Calculated properties

Q: What does HSE12s give for Sr2AgAuPSb [Cm]?
A: The cell volume per atom is 26.0 A^3/atom.

Task: estimate the DD-PBE0 result for trigonal CsNbO6Te [P312, no. 149].
Answer: calculated band-gap energy 4.83 eV

Q: What does DFT (PBEsol) give for B20 MnSi (biaxial ε_∥ = +2.25%, (001) plane)?
A: The cell volume per atom is 11.5 A^3/atom.
Measurements on unstrained MnSi (P213) find a volume of 11.82 Å³/atom (diffraction).

Q: What does vdW-DF3-opt1 give for 1T-HfSe2 [P-3m1] (+0.8% uniaxial strain along [1-100])?
A: The cell volume per atom is 24.6 A^3/atom.

Task: estimate the HSE06 hybrid DFT result for tetragonal AlGaMg [I4mm, no. 107].
Answer: calculated band-gap energy 0.00 eV

Task: estimate the PET-OMAD-S (machine-learned potential) result for L10 PtV.
Answer: stiffness matrix element C44 173.1 GPa, ν_VRH 0.246, aggregate compressional wave velocity V_P 5.575 km/s, v_t (polycrystal) 3.235 km/s and elastic Debye temperature θ_D 446.1 K

Task: estimate the r2SCAN meta-GGA result for monoclinic S2SeSn6Te3 [C2/m, no. 12].
Answer: Sn-site bond length averaged over the 6 nearest neighbours 3.064 Å

Task: estimate the HSE06 hybrid DFT result for α-CTa2 (biaxial ε_∥ = +1.6%, (11-20) plane).
Answer: calculated band-gap energy 0.00 eV
As measured, unstrained CTa2 (P-3m1) has a band gap of 0 eV (a metal, no gap).

Q: What does r2SCAN meta-GGA give for monoclinic As4Ga3In2Sb [Cm, no. 8]?
A: The softest optical mode frequency at q = 0 (negative if unstable) is 50.79 cm-1.

Q: What does PBEsol+D3(BJ) give for Sr2Zn2GeSn [P-6m2]?
A: The density of states within about 0.2 eV of the Fermi energy is 0.282 states/eV per atom.

Task: estimate the HSE06 hybrid DFT result for trigonal GaIn2Na3O6 [P-31m, no. 162] (uniaxial strain ε = -1% along [0001]).
Answer: calculated smallest valence-to-conduction band gap at the same k-point 3.936 eV

Q: What does DFT (PBEsol) give for tetragonal ordered AlP0.4Sb0.6 [I-4m2, no. 119]?
A: The stiffness matrix element C13 is 48.48 GPa, the stiffness matrix element C33 is 93.78 GPa, the stiffness matrix element C44 is 42.33 GPa, the ν_VRH is 0.276, the empirical Vickers hardness estimate is 5.114 GPa and the aggregate compressional wave velocity V_P is 5.454 km/s.

Task: estimate the r2SCAN meta-GGA result for rhombohedral Br2K [R-3m, no. 166].
Answer: softest optical mode frequency at q = 0 (negative if unstable) 27.11 cm-1, average electronic part of the relative permittivity 3.110, long-wavelength refractive index n_∞ averaged over polarisation directions 1.764 and extraordinary minus ordinary refractive index 0.888

Task: estimate the r²SCAN+SOC result for monoclinic Ag4SSeTe4Ti2 [Cm, no. 8].
Answer: cell volume per atom 28.6 A^3/atom

Q: What does HSEsol give for InBN2 [P-4m2] (at 3 GPa)?
A: The calculated band-gap energy is 1.99 eV.

Q: What does r²SCAN+SOC give for tetragonal AlAu2CaMg [I-4m2, no. 119]?
A: The density of states within about 0.2 eV of the Fermi energy is 0.461 states/eV per atom.

Q: What does PET-MAD-S 1.6+D3(BJ) (machine-learned potential) give for SrPdBr6 [R-3m] (remark: doubtful: it relaxed to a cell whose proportions differ from the given one's by over 8%)?
A: The stiffness matrix element C44 is 25.28 GPa, the ν_VRH is 0.283, the aggregate compressional wave velocity V_P is 2.475 km/s, the v_t (polycrystal) is 1.360 km/s and the elastic Debye temperature θ_D is 144.0 K.

Task: estimate the DFT (PBEsol) result for columbite-type O2Sn.
Answer: calculated smallest valence-to-conduction band gap at the same k-point 1.261 eV
Experimentally, O2Sn (Pbcn) has a band gap of 3.74 eV (film, optical transmission).

Q: What does PET-OMat-S (machine-learned potential) give for trigonal PdPtTe4 [P-3m1, no. 164]?
A: The arithmetic mean of the Voigt and Reuss shear moduli is 26.06 GPa, the E_Hill is 67.29 GPa, the stiffness matrix element C11 is 123.8 GPa, the stiffness matrix element C12 is 44.11 GPa, the stiffness matrix element C13 is 34.62 GPa and the stiffness matrix element C33 is 53.95 GPa.

Task: estimate the vdW-DF3-opt1 result for VCoGe [P63/mmc] (-1.6% biaxial strain in the (0001) plane).
Answer: E_strained − E_unstrained 8.750 meV atom⁻¹ and mean biaxial stress (tension positive) -7.142 GPa

Task: estimate the rev-vdW-DF2 result for orthorhombic AlGaS2Se2Sr [Ama2, no. 40] (remark: doubtful: it includes the strain energy of another functional's geometry).
Answer: formation energy per atom -1.29 eV/atom

Q: What does DFT (PBEsol) give for monoclinic Ag2Ba2Se3 [C2/m, no. 12]?
A: The formation energy per atom is -1.21 eV/atom.

Task: estimate the r2SCAN meta-GGA result for rhombohedral Mg2Ti3 [R-3m, no. 166].
Answer: lattice constant a 4.743 Å, c lattice constant 14.54 Å, density 3.382 g/cc and mean NN distance 2.864 Å

Q: What does DFT (PBEsol) give for hexagonal AuGaY [P63/mmc, no. 194]?
A: The density of states within about 0.2 eV of the Fermi energy is 0.452 states/eV per atom, the arithmetic mean of the Voigt and Reuss shear moduli is 53.63 GPa, the E_Hill is 136.2 GPa, the ν_VRH is 0.270, the aggregate compressional wave velocity V_P is 4.174 km/s and the v_t (polycrystal) is 2.343 km/s.

Q: What does DFT (PBEsol) give for tetragonal ordered Sc0.625Ga0.375N [P4mm, no. 99]?
A: The bulk modulus B is 211 GPa.

Task: estimate the HSE06 hybrid DFT result for TaNb3Mo3Al [R3].
Answer: calculated band-gap energy 0.00 eV

Q: What does SevenNet-l3i5 (machine-learned potential) give for rhombohedral Al2AsGa2N5 [R3m, no. 160] (remark: without LO-TO splitting)?
A: The highest Γ-point phonon frequency is 738 cm-1.

Task: estimate the r2SCAN meta-GGA result for tetragonal AgAlGeO4 [I-4, no. 82] (remark: doubtful: two programs disagree under PBEsol).
Answer: in-plane (⊥ c) lattice thermal conductivity at 300 K 2.883 W/m-K

Q: What does HSE06 hybrid DFT give for monoclinic RhTa [P21/m, no. 11]?
A: The density of states within about 0.2 eV of the Fermi energy is 0.515 states/eV per atom and the average Fermi velocity is 5.720 10⁵ m/s.

Q: What does N12 give for tetragonal KSe4TaTl2 [I-42m, no. 121]?
A: The cell volume per atom is 31.6 A^3/atom.

Q: What does HSE06 hybrid DFT give for trigonal Ba2PbS3 [P-3m1, no. 164]?
A: The calculated band-gap energy is 2.81 eV.

Task: estimate the HSE06 hybrid DFT result for orthorhombic CuPt2W [Pmmm, no. 47].
Answer: cell volume per atom 14.4 A^3/atom